{"compound": "L12 PdCu3", "space_group": "Pm-3m", "method": "DFT-LDA", "remark": "doubtful", "average Fermi velocity [10⁵ m/s]": 6.252}
{"compound": "Pb3Sb", "space_group": "Pmmm", "method": "DFT-LDA", "remark": "doubtful", "average Fermi velocity [10⁵ m/s]": 8.164}
{"compound": "CoNi2", "space_group": "Fm-3m", "method": "optB86b-vdW", "average Fermi velocity [10⁵ m/s]": 1.339, "degree of spin polarisation around EF [%]": -79.22, "highest spin moment of any atom [μB]": 1.728}
{"compound": "hcp Pt", "space_group": "P63/mmc", "method": "MS2", "average Fermi velocity [10⁵ m/s]": 4.187}
{"compound": "NiCu", "space_group": "P-6m2", "method": "GGA-PBEsol", "average Fermi velocity [10⁵ m/s]": 3.442, "directionally averaged bare plasma frequency [eV]": 5.459, "intraband plasma energy for polarisation parallel to the basal plane [eV]": 5.847, "Drude plasma frequency for light polarized along c [eV]": 4.587, "direction-averaged resistivity scaling figure of merit (ρ0λ) [10⁻¹⁶ Ω m²]": 6.763, "ρλ figure of merit for basal-plane transport [10⁻¹⁶ Ω m²]": 5.731}
{"compound": "In2NAs", "space_group": "P3m1", "method": "PBE+D3", "remark": "doubtful", "average Fermi velocity [10⁵ m/s]": 3.736}
{"compound": "L12 Pt3Ag", "method": "GGA-PBE", "remark": "doubtful", "average Fermi velocity [10⁵ m/s]": 4.058}
{"compound": "Au", "space_group": "Im-3m", "method": "r²SCAN", "average Fermi velocity [10⁵ m/s]": 14.64}
{"compound": "PdSe", "space_group": "P63/mmc", "system": "+1% uniaxial strain along [0001]", "method": "r²SCAN", "average Fermi velocity [10⁵ m/s]": 4.423, "ΔE vs. the undeformed cell [meV per atom]": 0.494, "σ_uniaxial (tensile > 0) [GPa]": 0.893}
{"compound": "cubic CoO", "space_group": "Fm-3m", "method": "GGA-PBE", "remark": "not the ground state", "average Fermi velocity [10⁵ m/s]": 1.055, "c12 [GPa]": 159.2, "c44 [GPa]": -29.02, "highest spin moment of any atom [μB]": 2.543, "experiment": "C12 143.6 GPa, C44 83 GPa (single crystal, 298 K), ordered moment 3.8 μB (rock salt, for Co)"}
{"compound": "osbornite (TiN)", "method": "GGA-PBE", "remark": "doubtful", "average Fermi velocity [10⁵ m/s]": 7.035}
{"compound": "PbSiSb2", "space_group": "R3m", "system": "P = 2 GPa", "method": "rev-vdW-DF2", "average Fermi velocity [10⁵ m/s]": 8.615}
{"compound": "CoRuAl2", "space_group": "Fm-3m", "method": "r²SCAN", "average Fermi velocity [10⁵ m/s]": 6.313, "G_Hill [GPa]": 128.3, "Young's modulus (Voigt–Reuss–Hill average) [GPa]": 319.4, "c11 [GPa]": 364.0, "c12 [GPa]": 130.4, "c44 [GPa]": 136.6}
{"compound": "PbHgSeTe", "space_group": "R3m", "method": "AM05", "average Fermi velocity [10⁵ m/s]": 5.161}
{"compound": "MgIn3", "space_group": "Pm-3m", "method": "r2SCAN+D3(BJ)", "remark": "doubtful", "average Fermi velocity [10⁵ m/s]": 13.74}
{"compound": "NiInSn", "space_group": "Amm2", "method": "GGA-PBEsol", "average Fermi velocity [10⁵ m/s]": 6.954}
{"compound": "TlScTe2", "space_group": "P4/mmm", "method": "GGA-PBE", "average Fermi velocity [10⁵ m/s]": 3.757, "c11 [GPa]": 46.53, "c12 [GPa]": 56.70, "c13 [GPa]": 25.63, "c33 [GPa]": 84.93, "c44 [GPa]": -4.62}
{"compound": "In2NP", "space_group": "P-6m2", "method": "PBE+D3(BJ)", "average Fermi velocity [10⁵ m/s]": 2.282}
{"compound": "Co2FeAl", "space_group": "Fm-3m", "system": "on the lattice of Co2FeSi", "method": "PW91", "average Fermi velocity [10⁵ m/s]": 6.258, "highest spin moment of any atom [μB]": 2.721, "experiment": "CoFe0.5Al0.5 (Pm-3m): ordered moment 2.68 μB (film, 10 nm, for Fe, 300 K, XMCD sum rules)"}
{"compound": "TiCoMoAl", "space_group": "F-43m", "method": "GGA-PBE", "remark": "doubtful", "average Fermi velocity [10⁵ m/s]": 2.448}
{"compound": "CoNiAl2", "space_group": "P4/mmm", "method": "GGA-PBE", "remark": "doubtful", "average Fermi velocity [10⁵ m/s]": 4.525}
{"compound": "CoSe", "space_group": "P63/mmc", "method": "DFT-LDA", "remark": "doubtful", "average Fermi velocity [10⁵ m/s]": 3.269}
{"compound": "GeVCSn", "space_group": "R3m", "method": "rev-vdW-DF2", "average Fermi velocity [10⁵ m/s]": 5.042}
{"compound": "L11 CuPt", "space_group": "R-3m", "method": "r²SCAN", "average Fermi velocity [10⁵ m/s]": 8.220}
{"compound": "CaHoPd2", "space_group": "Fm-3m", "system": "+3% isotropic strain within the (001) plane", "method": "GGA-PBEsol", "remark": "not the ground state", "average Fermi velocity [10⁵ m/s]": 1.073, "degree of spin polarisation around EF [%]": -82.28, "highest spin moment of any atom [μB]": 3.526, "ΔE vs. the undeformed cell [meV per atom]": 9.892, "mean in-plane stress (negative in compression) [GPa]": 3.145}
{"compound": "AuInAsCl", "space_group": "P3m1", "method": "PBE+rVV10L", "remark": "doubtful", "average Fermi velocity [10⁵ m/s]": 3.984}
{"compound": "W2Cr", "space_group": "P-3m1", "method": "GGA-PBEsol", "remark": "doubtful", "average Fermi velocity [10⁵ m/s]": 4.955}
{"compound": "S", "space_group": "C2/m", "method": "PBE+D3(BJ)", "average Fermi velocity [10⁵ m/s]": 4.595}
{"compound": "Mg2TlGa", "space_group": "F-43m", "method": "GGA-PBEsol", "remark": "doubtful", "average Fermi velocity [10⁵ m/s]": 9.931}
{"compound": "ordered MnSe0.5Te0.5", "space_group": "P3m1", "method": "GGA-PBE", "remark": "not the ground state", "average Fermi velocity [10⁵ m/s]": 1.483, "highest spin moment of any atom [μB]": 4.312}
{"compound": "TaWC2", "space_group": "R-3m", "method": "GGA-PBE", "average Fermi velocity [10⁵ m/s]": 7.353}
{"compound": "ordered InP0.5Sb0.5", "space_group": "R-3m", "method": "SCAN", "remark": "doubtful", "average Fermi velocity [10⁵ m/s]": 10.10}